Computed values

Task: estimate the AM05 result for CdInGaSe2Te2 (C2, No. 5).
Answer: computed minimum direct band gap 0.947 eV

Task: estimate the MACE-MPA-0+D3(BJ) (machine-learned potential) result for ZnPSe2S (P-1, No. 2).
Answer: bulk elastic modulus 40 GPa

Q: What does AM05 give for VZn3 (Fm-3m, No. 225) (remark: doubtful: differences from other cells or methods may come from unequal k-meshes, smearings or other settings)?
A: The maximum atom-resolved spin moment is 1.987 μB.

Task: estimate the r2SCAN+SOC result for Ta2NbRh (P4/mmm, No. 123).
Answer: volume 17 Å³/atom

Task: estimate the OFR2 result for beta-tin (I41/amd, No. 141) (+1.6% biaxial strain in the (100) plane).
Answer: volume 27 Å³/atom
In experiments on unstrained Sn (I41/amd), the volume is 27.05 Å³/atom (diffraction).

Q: What does HSE06 give for ZrPdAgSn (F-43m) (remark: without LO-TO splitting)?
A: The highest phonon wavenumber at q = 0 (without LO–TO splitting) is 158 cm^-1.

Task: estimate the HISS result for TiTaIn2 (P4/mmm, No. 123) (remark: doubtful).
Answer: average Fermi velocity 6.188 10⁵ m/s

Task: estimate the PBEsol result for ordered Sn0.25Ge0.125Si0.625 (Cmm2, No. 35).
Answer: bulk elastic modulus 73 GPa

Q: What does PBEsol give for YIn3GaN5 (R3m) (remark: doubtful: the gap is so narrow that the bands may be inverted)?
A: The orientationally averaged effective hole mass (harmonic average) is 0.427 m₀.

Task: estimate the r2SCAN result for SrCu2F6 (P-31m).
Answer: maximum atom-resolved spin moment 0.784 μB

Task: estimate the HSE06+D3(BJ) result for TiMoS2Te2 (P3m1, No. 156) (+1.5% shear strain between [11-20] and [0001]).
Answer: elastic strain energy 0.285 meV/atom and stress in shear 0.289 GPa

Task: estimate the SevenNet-0 (machine-learned potential) result for Ca2AuCuP2 (P-6m2, No. 187) (-1% biaxial strain in the (10-10) plane) (remark: without LO-TO splitting).
Answer: highest phonon wavenumber at q = 0 (without LO–TO splitting) 312 cm^-1

Q: What does r2SCAN give for Cu6SnSb (Fm-3m, No. 225)?
A: The crystal density is 9.060 g/cc, the average nearest-neighbor distance ⟨d_NN⟩ is 2.721 Å, the unit-cell edge length a is 7.696 Å and the average Cu-site bond length (12 nearest neighbors) is 2.721 Å.

Task: estimate the PBEsol result for MgZn3SeTe2S (Pm, No. 6) (remark: doubtful: the gap is so narrow that the bands may be inverted).
Answer: orientationally averaged effective hole mass (harmonic average) 0.219 m₀

Task: estimate the r2SCAN+SOC result for TiPtAu (P4/nmm, No. 129).
Answer: volume 16 Å³/atom

Q: What does r2SCAN give for BaMgCu2Al2 (P-3m1, No. 164)?
A: The frequency of the lowest Γ-point optical mode (negative values denote imaginary frequencies) is 74.34 cm^-1.

Q: What does PBEsol give for GaAlAsSb (Pmc21, No. 26)?
A: The transverse acoustic velocity v_T in polycrystalline form is 2.660 km s⁻¹ and the elastic-constant Debye temperature T_D is 298.5 K.

Q: What does r2SCAN give for Hg3S2Se (Pmn21)?
A: The crystal density is 7.591 g/cc, the average nearest-neighbor distance ⟨d_NN⟩ is 2.580 Å, the unit-cell edge length a is 4.246 Å, the cell parameter along the b axis is 12.77 Å, the c is 6.013 Å and the average Hg-site bond length (4 nearest neighbors) is 2.605 Å.

Task: estimate the WC result for ZnNiP (F-43m, No. 216).
Answer: computed bandgap 0.0 eV

Task: estimate the optPBE-vdW result for CdZnAl2In2O8 (Cm, No. 8).
Answer: mixing enthalpy with respect to R3m CdZnIn4O8 and R3m CdZnAl4O8 72.60 meV/atom

Task: estimate the HSE06 result for SnSi5 (I-4m2) (+3.6% uniaxial strain along [110], other dimensions held).
Answer: computed minimum direct band gap 0.831 eV

Q: What does r2SCAN give for Hf3N2 (R3m)?
A: The c-axis resistivity–mean free path product is 12.47 10⁻¹⁶ Ω m².

Task: estimate the r2SCAN result for Sn5SSe3Te (I4mm, No. 107).
Answer: computed minimum direct band gap 0.253 eV

Q: What does r2SCAN give for chalcopyrite-type zinc silicon phosphide (+1% biaxial strain in the (001) plane)?
A: The unit-cell edge length a is 5.427 Å, the c is 10.36 Å, the crystal density is 3.384 g/cc, the average nearest-neighbor distance ⟨d_NN⟩ is 2.287 Å, the minimum first-shell distance around Zn is 2.374 Å and the longest center-to-vertex distance in the Zn coordination polyhedron is 2.374 Å.
Measurements on unstrained ZnSiP2 (I-42d) find a density of 3.39 g/cm³ (X-ray). Measurements on unstrained ZnSiP2 (chalcopyrite, I-42d) find a = 5.4, c = 10.441 Å (298 K).

Task: estimate the SCAN+rVV10 result for Cs2K3ClI4 (Immm, No. 71).
Answer: CBM effective mass 0.37 m₀

Task: estimate the LDA result for CsGaCdBr6 (P312).
Answer: ΔH_f -1.3 eV per atom

Task: estimate the optB86b-vdW result for wolframite indium tantalate (+0.5% biaxial strain in the (001) plane).
Answer: computed minimum direct band gap 3.850 eV

Task: estimate the LDA result for HfPtSi (P-62m, No. 189).
Answer: ΔH_f -1.1 eV per atom

Q: What does PBEsol+DMFT give for Heusler FeCo2In (Fm-3m)?
A: The largest long-lived d-shell local moment in the paramagnetic state is 2.677 μB and the highest instantaneous on-site magnetic moment of the d electrons is 2.853 μB.

Task: estimate the HISS result for Ga4AlAs2P3 (Imm2, No. 44).
Answer: computed bandgap 2.3 eV

Task: estimate the GAM result for ScCuTe2 (P-421m, No. 113).
Answer: volume 27 Å³/atom

Task: estimate the r2SCAN result for Cs2AgRhCl6 (P-3m1, No. 164).
Answer: unit-cell edge length a 7.216 Å, c 6.550 Å, crystal density 3.875 g/cc, average nearest-neighbor distance ⟨d_NN⟩ 2.658 Å, minimum first-shell distance around Cs 3.614 Å and longest center-to-vertex distance in the Cs coordination polyhedron 3.630 Å